{"compound": "In2AlGa2As5", "space_group": "No. 1", "method": "HSE06@PBE", "calculated band gap [eV]": 1.11}
{"compound": "PtSn4", "space_group": "No. 68", "experiment": "band gap = 0 eV (orthorhombic PtSn4 type, metallic, no gap)", "method": "DFT-LDA", "calculated band gap [eV]": 0.00}
{"compound": "Y2ScInAl8N12", "space_group": "Cm", "method": "HSE06 hybrid DFT", "calculated band gap [eV]": 4.04}
{"compound": "(11-20) InGaMgO4 surface", "space_group": "No. 160", "system": "6.7 Å thick film", "method": "PBE0", "calculated band gap [eV]": 4.10}
{"compound": "HfTaO4", "space_group": "R-3m", "system": "(11-20) surface, 5.3 Å film", "method": "DFT (PBE)", "calculated band gap [eV]": 0.00}
{"compound": "Rh2O3", "space_group": "R-3c", "system": "(0001) surface, 9.4 Å film", "experiment": "bulk Rh2O3 (corundum, R-3c): optical gap = 1.22 eV (298 K, indirect, reflectance)", "method": "RPBE", "calculated band gap [eV]": 0.45}
{"compound": "LiI", "space_group": "No. 225", "experiment": "band gap = 5.9 eV", "method": "r2SCAN meta-GGA", "calculated band gap [eV]": 5.01}
{"compound": "AgAlCl4", "space_group": "No. 12", "system": "2D sheet, 2L", "method": "HSE06@PBE", "calculated band gap [eV]": 4.65}
{"compound": "(010) TaNbAsP surface", "space_group": "No. 44", "system": "8.5 Å thick film", "method": "DFT (PBEsol)", "calculated band gap [eV]": 0.00}
{"compound": "InGaSe2", "space_group": "R3m", "system": "sheet, 4 layers", "method": "r²SCAN+SOC", "calculated band gap [eV]": 0.85}
{"compound": "Bi2TaSbO8", "space_group": "No. 8", "method": "HSE06@PBE", "calculated band gap [eV]": 4.15}
{"compound": "WSSe", "space_group": "No. 164", "system": "2D sheet, 1 ML", "experiment": "WSSe (P3m1): optical gap = 1.9 eV (film, 1 layer, 0 K, photoluminescence)", "method": "GLLB-SC", "calculated band gap [eV]": 2.44}
{"compound": "RhCu2", "space_group": "No. 139", "method": "DFT (PBE)", "calculated band gap [eV]": 0.00}
{"compound": "MgMnMo2N4", "space_group": "No. 164", "method": "HSE03", "calculated band gap [eV]": 0.00}
{"compound": "(101) t-HfO2 surface", "system": "11.9 Å thick film", "experiment": "bulk HfO2 (phase not stated): band gap = 5.68 eV (approximate value)", "method": "HSE06 hybrid DFT", "calculated band gap [eV]": 5.86}
{"compound": "(100) In5P4As surface", "space_group": "No. 44", "system": "4.2 Å thick film", "method": "DFT (PBE)", "calculated band gap [eV]": 1.77}
{"compound": "Ga3AlIn2N6", "space_group": "No. 157", "method": "HSE06@PBE", "calculated band gap [eV]": 2.40}
{"compound": "NbW3S8", "space_group": "No. 6", "method": "r²SCAN+D3(BJ)", "calculated band gap [eV]": 0.00}
{"compound": "Ge4SSeTe2", "space_group": "No. 6", "method": "r2SCAN meta-GGA", "calculated band gap [eV]": 0.68}
{"compound": "monoclinic GaAlO3", "space_group": "C2/m", "system": "(001) surface, 22.2 Å film", "experiment": "GaAlO3 (alloy, R-3c): band gap = 6.45 eV (film, XPS energy-loss onset)", "method": "HSE06@PBE", "calculated band gap [eV]": 3.75}
{"compound": "CdZn2SSe2", "space_group": "P3m1", "system": "(11-20) surface, 10.1 Å film", "method": "DFT (PBEsol)", "calculated band gap [eV]": 1.67}
{"compound": "(100) Ge3Si surface", "space_group": "No. 12", "system": "13.0 Å film with H-terminated surfaces", "method": "HSE06@PBE", "calculated band gap [eV]": 1.36}
{"compound": "(11-20) Al2PSb surface", "space_group": "No. 156", "system": "8.2 Å thick film", "method": "HSE06@PBE", "calculated band gap [eV]": 1.83}
{"compound": "TiGe", "space_group": "P63/mmc", "system": "(0001) surface, 12.7 Å film", "method": "DFT (PBE)", "calculated band gap [eV]": 0.00}